First-principles data

Cs2S4ScY (space group No. 164) / SevenNet-l3i5 (machine-learned potential) / K0: 42 GPa
GaIn4P6Sc (space group No. 25) / v2-sregTM / electron effective mass m*: 0.19 mₑ
CCo2MgRu (space group No. 123) / DFT-PBEsol / formation enthalpy: -0.04 eV atom⁻¹
Te (space group P3121), +1.2% uniaxial strain along [0001] / TPSSh / strain-induced change in total energy: 0.641 meV per atom / axial stress under uniaxial loading (tensile positive): 0.469 GPa
As3CsMg2Pb2 (space group No. 47) / PET-MAD-S 1.6 (machine-learned potential) (remark: without LO-TO splitting) / highest Γ-point phonon frequency: 259 cm⁻¹
CaO2 (space group Fm-3m) / AM05 (remark: doubtful: it includes the strain energy of another functional's geometry) / formation enthalpy: -1.19 eV atom⁻¹; vs observed: CaO2 (CaC2 type, I4/mmm): formation enthalpy -157.5 kcal/mol (298 K)
F6SbTl (space group No. 148) / DFT-PBEsol / frequency of the lowest Γ-point optical mode (negative values denote imaginary frequencies): 50.05 cm⁻¹ / ε∞ (isotropic average): 2.231 / zero-frequency electronic refractive index (directional average): 1.494 / linear birefringence (e-ray index minus o-ray index): 0.030
AsAu3H3La3Sb2 (space group No. 146) / DFT-r2SCAN / calculated smallest valence-to-conduction band gap at the same k-point: 0.844 eV
FeCo2Ga (space group P4/mmm) / DFT (LDA) / V/N: 10.9 A^3/atom; vs observed: FeCo2Ga (Fm-3m): volume 11.80 Å³/atom (diffraction)
FeMn7 (space group No. 139) / SevenNet-0 (machine-learned potential) / frequency of the lowest Γ-point optical mode (negative values denote imaginary frequencies): 74.08 cm⁻¹
Ba4Al6O12Te (space group I-43m) / mBJ (remark: doubtful) / hole eff. mass (directional harmonic avg.): 3.617 mₑ
BaCaFeO6Sr (space group No. 119) / DFT-HSE06 (remark: doubtful: the run may have ended in a false, metastable or unconverged electronic or spin state) / density of electronic states g(E) within roughly 0.4 eV on either side of the Fermi level: 0.240 states/eV per atom / electron spin polarization in an energy window around EF: -99.31 %
N6Ta5W3 (space group No. 12) / DFT-HSE06 / density of electronic states g(E) within roughly 0.4 eV on either side of the Fermi level: 0.306 states/eV per atom
Ca2InLaSi (space group No. 107) / DFT-PBEsol / density of electronic states g(E) within roughly 0.2 eV on either side of the Fermi level: 1.015 states/eV per atom
ReS8TaW2 (space group No. 8), -1% uniaxial strain along [001] / r²SCAN+D3(BJ) / V/N: 17.9 A^3/atom
RaSr4O5 (space group C2/m) / mBEEF / calculated bandgap energy: 3.59 eV
C6H8O2 (space group C2/c), at 4 GPa / r²SCAN+D3(BJ) / V/N: 7.3 A^3/atom; vs observed: C6H8O2 (C2/c) at ambient pressure: volume 9.31 Å³/atom (150 K, diffraction)
C4H4N2O3 (space group P-1), at 3 GPa / r²SCAN+D3(BJ) / V/N: 7.9 A^3/atom; vs observed: C4H4N2O3 (P-1) at ambient pressure: volume 9.08 Å³/atom (150 K, diffraction)
rock-salt VN (space group Fm-3m) / GW (G₀W₀@PBEsol) / calculated bandgap energy: 0.00 eV; vs observed: band gap 0 eV (NaCl type, a metal, no gap)
Hg3Zn5S6Se2 (space group P3m1) / DFT-HSE06 / calculated bandgap energy: 0.73 eV
Au7Al (space group Fm-3m) / DFT-PBEsol / K0: 168 GPa
PbSnTe2 (space group No. 123), -1.5% biaxial strain in the (001) plane / PET-MAD-S 1.6 (machine-learned potential) / V/N: 32.9 A^3/atom
Co2Cu3NiSn2 (space group No. 6), +1% uniaxial strain along [001] / DFT (LDA) / density of electronic states g(E) within roughly 0.2 eV on either side of the Fermi level: 0.812 states/eV per atom / electron spin polarization in an energy window around EF: -36.00 % / max. atomic spin moment ms: 0.875 μ_B
tetragonal BaO3Ti (space group No. 99), +2.4% uniaxial strain along [110], other dimensions held / CHGNet 0.3.0 (machine-learned potential) / strain-induced change in total energy: 6.470 meV per atom / axial stress under uniaxial loading (tensile positive): 6.168 GPa